SrZnO2 [Pnma] was studied in HSE06@PBE, where its calculated direct band gap equals 3.969 eV. As measured, SrZnO2 (Pnma) has a band gap of 3.95 eV (nanostructure, optical absorption edge).
Within PBEsol, the (010) facet of TiCoSi4 [#38] (5.2 Å thick) (remark: doubtful: the cell's symmetry or starting geometry may have kept it from a lower structure) is found to have a surface energy per unit area of 1.58 J/m^2.